First-principles data

Q: What does DFT (r2SCAN) give for V2Pd3 (I4/mmm, tetragonal) (+1.5% uniaxial strain along [110])?
A: The cell volume per atom is 14 A^3/atom.

Q: What does PET-OMat-S (machine-learned potential) give for Hf2MnFe3 (R-3m)?
A: The single-crystal elastic constant C44 is 57.01 GPa, the VRH Poisson's ratio is 0.289, the longitudinal sound speed in the polycrystalline material is 4.296 km s⁻¹, the speed of sound (shear waves, polycrystal) is 2.341 km s⁻¹ and the θ_D from the mean sound velocity is 322.6 K.

Q: What does PET-MAD-S 1.6 (machine-learned potential) give for high-pressure clinoenstatite (MgSiO3) (C2/c) (+2% biaxial strain in the (100) plane)?
A: The cell volume per atom is 10 A^3/atom.
Experiment gives unstrained MgSiO3 (Pbca) a volume of 10.39 Å³/atom (diffraction).

Task: estimate the PBEsol+DMFT result for HfTi2B4 (Immm, orthorhombic).
Answer: maximum PM-phase persistent d-shell moment 0.078 Bohr magnetons, largest instantaneous d-shell magnetic moment 1.568 Bohr magnetons and mass enhancement m*/m 1.102

Q: What does hybrid DFT (HSE06) give for YPd4Cu2Si (R-3m, rhombohedral) (+1.5% biaxial strain in the (0001) plane)?
A: The computed E_gap is 0.0 eV.

Task: estimate the DFT (LDA) result for Fe4GaAlN2 (P-6m2, hexagonal).
Answer: magnetic moment 0.0 μB per atom

Q: What does SevenNet-l3i5 (machine-learned potential) give for HfTaCSi (R3m)?
A: The compression modulus is 172 GPa.

Task: estimate the hybrid DFT (HSE06) result for CsKWBr6 (F-43m) (remark: doubtful: it includes the strain energy of another functional's geometry).
Answer: formation energy from the elements -1.1 eV atom⁻¹

Task: estimate the vdW-DF-cx result for PbSi5 (Fmm2, orthorhombic).
Answer: density of states within about 0.4 eV of the Fermi energy 0.124 states/eV per atom

Task: estimate the DFT (PBEsol) result for FeNi5Au2N2 (I4/mmm, tetragonal).
Answer: formation energy from the elements -0.1 eV atom⁻¹

Q: What does DFT (r2SCAN) give for MgPbSn2Te4 (Cmmm, orthorhombic)?
A: The cell volume per atom is 31 A^3/atom.

Q: What does hybrid DFT (HSE06) give for CuOF (C2/m, monoclinic)?
A: The density of states within about 0.2 eV of the Fermi energy is 0.196 states/eV per atom, the degree of spin polarisation around E_F is -100 % and the maximum atom-resolved spin moment is 0.439 Bohr magnetons.

Task: estimate the DFT (r2SCAN) result for Ba8LaYN10 (P4, tetragonal).
Answer: cell volume per atom 21 A^3/atom

Q: What does B3PW91 give for CsRbBrI (P4/mmm, tetragonal) (-1% uniaxial strain along [100])?
A: The computed E_gap is 5.4 eV.

Task: estimate the BLYP result for Sc6In2ON (P4/mmm).
Answer: cell volume per atom 18 A^3/atom

Task: estimate the DFT (r2SCAN) result for Sc5Bi4Se (Immm, orthorhombic).
Answer: formation energy from the elements -1.0 eV atom⁻¹